crystal  space group  case  functional  remark  result  lab value
Al1 Ca1 Ir1 Ti1  P4222, #93  -  HSE12s  -  calculated Eg 0.40 eV  -
C12H12S4  P21/c  at 4 GPa  HSE06+D3(BJ)  -  calculated lowest direct band-gap energy E_dir 1.924 eV; orientationally averaged effective hole mass (harmonic average) 0.615 m₀  -
In3Ga2N5  C2/m  -  DFT (r2SCAN)  -  effective mass of electrons 0.11 m₀  -
Cu1 F6 Pt1  P-31c, #163  -  SevenNet-0 (machine-learned potential)  without LO-TO splitting  highest optical phonon frequency at Γ 506 cm^-1  -
O1 Sc3 Ti1  Pm-3m, #221  lattice fixed to that of Sc3SnO  hybrid DFT (HSE06)  -  density of states N(E) averaged over approximately EF ± 0.2 eV 0.625 states/eV per atom; spin polarisation in the vicinity of the Fermi level -38.19 %  -
NdCuGa3  I4mm  -  DFT (PBEsol)  -  density of states N(E) averaged over approximately EF ± 0.2 eV 1.232 states/eV per atom; spin polarisation in the vicinity of the Fermi level 74.35 %; largest on-site spin moment 3.056 Bohr magnetons  ordered moment 2.13 μB (single crystal, for Nd, 0.3 K, single-crystal neutron diffraction)
Ag1 Pd2 Sb1  P4/mmm, #123  -  DFT (r2SCAN)  -  density of states N(E) averaged over approximately EF ± 0.2 eV 0.343 states/eV per atom; average vF 7.402 10⁵ m/s  -
S2 Te2 Y3  C2/m, #12  -  DFT (r2SCAN)  -  calculated Eg 0.00 eV  -
LaTaN2O  Fmmm  +1.5% biaxial strain in the (001) plane  hybrid DFT (HSE06)  -  atomic volume 13.3 Å³/atom  -
C4 Nb1 Ru5  P4/mmm, #123  -  PET-OMat-S (machine-learned potential)  -  lowest ω_opt(Γ) (< 0 if imaginary) -217.3 cm^-1  -
Cu2 Mn1 Zn1  P4/mmm, #123  -  MACE-MPA-0 (machine-learned potential)  doubtful: it relaxed to a cell whose proportions differ from the given one's by over 8%  atomic volume 13.2 Å³/atom  -
Ca3Ag2Ga  P4/mmm  -  PET-OMat-S (machine-learned potential)  -  atomic volume 25.4 Å³/atom  -
ordered GaP0.5Sb0.5  P3m1, #156  P3m1 ordering, 50% unlike pairs  DFT (PBEsol)  -  atomic volume 24.2 Å³/atom  -
Pd1 Sr3  P6322, #182  -  MACE-MPA-0 (machine-learned potential)  -  formation energy per atom -0.37 eV per atom  -
Ca1 Cd1 O2  P4/mmm, #123  -  DFT (r2SCAN)  -  density 5.677 g/cm^3; nearest-neighbor distance averaged over all atoms 2.376 Å; cell length a 3.370 Å; c-axis length 4.753 Å; average distance from the Ca site to its 6 nearest neighbors 2.381 Å  -
Ru4CuAl3  P4/mmm  -  DFT (PBEsol)  -  density 8.764 g/cm^3; nearest-neighbor distance averaged over all atoms 2.563 Å; cell length a 4.186 Å; c-axis length 5.935 Å; average distance from the Cu site to its 8 nearest neighbors 2.560 Å  -